PET-OMat-S (machine-learned potential) run on NiCo3Ru (R3m) (remark: without LO-TO splitting) finished: highest optical phonon frequency at Γ = 263 1/cm
DFT-PBEsol run on Nb2HfP (Cmcm) finished: density of states within about 0.2 eV of the Fermi energy = 0.456 states/eV per atom
DFT-r2SCAN run on H4NiO2Br2 (C2/m) finished: magnetization M = 0.22 Bohr magnetons per atom
PET-OMAD-S+D3(BJ) (machine-learned potential) run on C32H30O8S2 (P-1), at 2 gigapascals (remark: without LO-TO splitting) finished: highest optical phonon frequency at Γ = 3121 1/cm
HSE03 run on Li6Mg2Sr (Immm) finished: theoretical VBM–CBM gap = 0.00 eV
EAM (force field) run on MoW2 (Cmcm) finished: V/N = 15.9 Å³/atom
DFT-r2SCAN run on Sn3Hf3C4Ge2 (P3m1), at 1 GPa finished: D_calc = 8.020 g/cm^3, nearest-neighbor distance averaged over all atoms = 2.234 Å, Hf-site bond distance averaged over the first neighbor shell = 2.159 Å
DFT-r2SCAN run on alpha-quartz germanium dioxide (P3121) finished: V/N = 13.6 Å³/atom; vs observed: volume = 13.53 Å³/atom (diffraction)
DFT-r2SCAN run on Al9Rh5Cu (R3), at 6 gigapascals finished: density of states within about 0.4 eV of the Fermi energy = 0.400 states/eV per atom
rVV10 run on C16H24B2P2 (P-1) finished: effective mass of electrons = 2.24 m_0
r2SCAN+D3(BJ) run on BiAsSb2S3Te3 (Pm) (remark: doubtful) finished: E_onset (α = 10 μm⁻¹) = 1.125 eV
rVV10 run on SnReS2Se2 (C2/m) (remark: doubtful: it relaxed to a cell whose proportions differ from the given one's by over 8%) finished: ΔEf = -0.26 eV per atom